{"compound": "tetragonal Ag16PbMg8Si7Se32", "space_group": "P-42m, tetragonal", "method": "HSEsol", "computed Eg [eV]": 1.24}
{"compound": "trigonal KNa13Ra7Ba14Hg7As14S14", "space_group": "P3, trigonal", "method": "DFT (r2SCAN)", "total magnetic moment per atom [μB/atom]": 0.00}
{"compound": "trigonal HfNbC", "space_group": "P3m1, trigonal", "method": "DFT (r2SCAN)", "volume [Å³ per atom]": 15.1}
{"compound": "orthorhombic Tl4Ru4O13", "space_group": "Pmma, orthorhombic", "system": "point defect V_O^0, O-rich", "method": "DFT (r2SCAN)", "formation energy E_f [eV]": 1.43}
{"compound": "Ta13Fe2", "space_group": "Pnnm", "system": "(001) surface", "method": "DFT (r2SCAN)", "specific surface energy [J m-2]": 2.75}
{"compound": "CsAgZrTe2S", "space_group": "P21/m", "method": "DFT (r2SCAN)", "ε_elec from r2SCAN": 8.32}
{"compound": "monoclinic CaLaAlGeN4", "space_group": "P21, monoclinic", "method": "an estimate of Ce³⁺'s light (PBEsol ΔSCF and a learned potential's force constants)", "estimated Stokes shift of the Ce³⁺ emission [eV]": 0.19, "estimated spectral width of each of the two luminescence bands of trivalent cerium at 300 K [meV]": 185}
{"compound": "orthorhombic LuZr2NiPt2Sn2Bi", "space_group": "C2221, orthorhombic", "method": "DFT (r2SCAN)", "ΔEf [eV/atom]": -0.98}
{"compound": "monoclinic Na5Nd4Au(BO3)6", "space_group": "Cm, monoclinic", "method": "DFT (r2SCAN)", "K0 [GPa]": 96}
{"compound": "rhombohedral MgHfAs2", "space_group": "R-3m, rhombohedral", "system": "(10-14)-oriented surface", "method": "DFT (PBEsol)", "electron work function [eV]": 4.53}
{"compound": "orthorhombic SrPt5Ge2", "space_group": "Immm, orthorhombic", "system": "(121)-oriented surface", "method": "DFT (r2SCAN)", "specific surface energy [J m-2]": 1.11}
{"compound": "tetragonal CuHgBeAlTe4", "space_group": "I-4, tetragonal", "method": "r2SCAN+rVV10", "volume [Å³ per atom]": 27.4}